Calculated properties

At the N12 level, rhombohedral BaTiO$_{3}$ shows a volume of 12.8 Å³/atom. In experiments on BaTiO3 (R3m), the volume is 12.84 Å³/atom (diffraction).